Computed values

* Y2NiO4 (I4/mmm, tetragonal): r²SCAN computed bandgap 1.08 eV
* Y2HgTe4 (Pm): HSE computed bandgap 1.26 eV
* LiSn3 (Pm-3m, cubic): r²SCAN computed bandgap 0.00 eV
* antifluorite magnesium silicide: HSEsol computed bandgap 0.50 eV; vs measured: band gap 0.78 eV (antifluorite)
* CsCl-type cesium fluoride: r²SCAN0 computed bandgap 9.20 eV; vs measured: CsF (rocksalt, Fm-3m): band gap 9.9 eV
* V2O3 (vanadium(III) oxide) (Ibca, orthorhombic): r²SCANh computed bandgap 1.33 eV; vs measured: V2O3 (monoclinic, antiferromagnetic insulator, C2/c): band gap 0.75 eV (single crystal, optical conductivity)
* Sr3La2Al2O9 (I4/mmm, tetragonal): r²SCAN computed bandgap 3.34 eV
* YPt2Al (Pnma, orthorhombic): GGA-PBE computed bandgap 0.00 eV
* NbI2Br2 (Cm): HSE computed bandgap 1.09 eV
* TlSbF6 (thallium hexafluoroantimonate) (R-3, rhombohedral): r²SCAN+rVV10 computed bandgap 4.72 eV
* Lu3SeSF5 (P63mc, hexagonal): HSE computed bandgap 3.24 eV
* BaW2O7 (R-3m, rhombohedral): HSE computed bandgap 6.10 eV
* FeVO4 (ferric vanadate) (I-4, tetragonal): r²SCAN+U computed bandgap 2.90 eV; vs measured: FeVO4 (P-1): optical gap 2.1 eV
* AgInS2 (Pna21): HSEsol computed bandgap 1.54 eV; vs measured: band gap 1.98 eV (300 K, polarized electroreflectance)
* NaH2P3O6F6 (C2/c): PBE0 computed bandgap 8.40 eV
* Co2ZnGe (Fm-3m): GGA-PBE computed bandgap 0.00 eV
* La3Au3Sb4 (I-43d, cubic): HSE computed bandgap 0.91 eV; vs measured: band gap 0.15 eV (polycrystal, optical reflectivity)
* Hg3Se2Cl2 (I213, cubic): HSE computed bandgap 2.89 eV; vs measured: band gap 3.2 eV
* CsCu2Sb (I41/amd, tetragonal): HSEsol computed bandgap 1.62 eV
* As2S3 (arsenic(III) sulfide) (Cm, monoclinic): HSE computed bandgap 1.28 eV; vs measured: As2S3 (phase not stated): optical gap 2.5 eV (single crystal, 298 K, approximate one-photon absorption edge)
* Ba2ZnGeSb (Pbcm): r²SCAN+rVV10 computed bandgap 0.00 eV
* Ca2BeN2 (Ibam, orthorhombic): HSEsol computed bandgap 2.68 eV
* Li3SbS4 (lithium thioantimonate) (Pmn21, orthorhombic): HSE computed bandgap 3.36 eV
* NaSiBO4 (I-4, tetragonal): DD-r²SCANH computed bandgap 10.40 eV
* MgTiN2 (R-3m, rhombohedral): HSE computed bandgap 1.31 eV
* CaAlCH (P3m1): HSE computed bandgap 1.75 eV
* cubic lithium antimonide: HSE computed bandgap 1.19 eV; vs measured: band gap 1.25 eV (β)
* vacancy-ordered double perovskite Cs2HfBr6 (Fm-3m): HSEsol computed bandgap 4.39 eV
* H3SBr (R3m): HSE computed bandgap 5.57 eV
* CsIn3As2Se2 (I-4m2, tetragonal): HSE computed bandgap 1.14 eV
* MgGeP2 (magnesium germanium phosphide) (I-42d, tetragonal): r²SCANh computed bandgap 2.19 eV; vs measured: MgGeP2 (sphalerite, F-43m): band gap 2.0 eV
* Co2SnGeS6 (P42cm): r²SCAN computed bandgap 0.99 eV